Calculated properties

orthorhombic perovskite YbGaO₃; r2SCAN meta-GGA; volume 11 Å³/atom
rhombohedral As₂O₃ in No. 160, uniaxial [11̄00] strain of -3%; HSE06+D3; volume 18 Å³/atom; vs lab value: unstrained As2O3 (P21/c): volume = 16.34 Å³/atom (298 K, diffraction)
triclinic C₁₀H₈Br₂F₂Sb₂Pt in No. 2; r2SCAN+D3(BJ); volume 13 Å³/atom
tetragonal LiCu₂InTiSe₄ in No. 111; DFT (PBEsol); volume 25 Å³/atom
cubic VMo₃ in No. 225; optB86b-vdW; volume 15 Å³/atom
tetragonal MnPd₂Ag in No. 123, pressurized to 16 GPa; DFT (PBEsol); volume 14 Å³/atom
cubic CuSi in No. 216; OFR2; volume 18 Å³/atom
monoclinic CCl₃F₃Sn in No. 12; r2SCAN+rVV10+SOC; volume 23 Å³/atom
cubic Sr₂ScAuO₆ in No. 225, pressurized to 9 GPa; SevenNet-l3i5 (machine-learned potential); volume 13 Å³/atom
CaCoNiSi2 in I-4; DFT (PBEsol); volume 15 Å³/atom
orthorhombic Y₃ZrAs₄ in No. 65; r2SCAN meta-GGA; volume 23 Å³/atom
tetragonal Ca₄PSe₂Cl in No. 139; r2SCAN meta-GGA; volume 26 Å³/atom